Computed values

At the MACE-MPA-0 (machine-learned potential) level, ZrNi2Sn in P63/mmc shows an elastic constant C44 of 71.41 GPa, a Poisson's ratio (Hill average) of 0.295, a longitudinal speed of sound in a polycrystal of 5.593 km/s, a transverse speed of sound in a polycrystal of 3.018 km/s and an elastic Debye temperature of 397.5 K. When ZrNi2Sn (Fm-3m) is measured, the Debye temperature is 318 K (calorimetric, low-temperature specific heat).

At the MACE-MPA-0 (machine-learned potential) level, Hf4N5 in I4/m shows an elastic constant C44 of 138.4 GPa, a highest zone-centre vibration of the computed cell of 536.9 cm⁻¹, a Poisson's ratio (Hill average) of 0.244, a longitudinal speed of sound in a polycrystal of 5.647 km/s, a transverse speed of sound in a polycrystal of 3.287 km/s and an elastic Debye temperature of 465.9 K.

At the PET-OMat-S (machine-learned potential) level, Ni3PdGeSi in P3m1 shows an elastic constant C44 of 50.05 GPa, a Poisson's ratio (Hill average) of 0.361, a longitudinal speed of sound in a polycrystal of 5.283 km/s, a transverse speed of sound in a polycrystal of 2.467 km/s and an elastic Debye temperature of 358.0 K.

According to PET-OMat-S (machine-learned potential), AlPtCa in P-62m has an elastic constant C44 of 41.18 GPa, a Poisson's ratio (Hill average) of 0.339, a longitudinal speed of sound in a polycrystal of 4.156 km/s, a transverse speed of sound in a polycrystal of 2.054 km/s and an elastic Debye temperature of 252.6 K.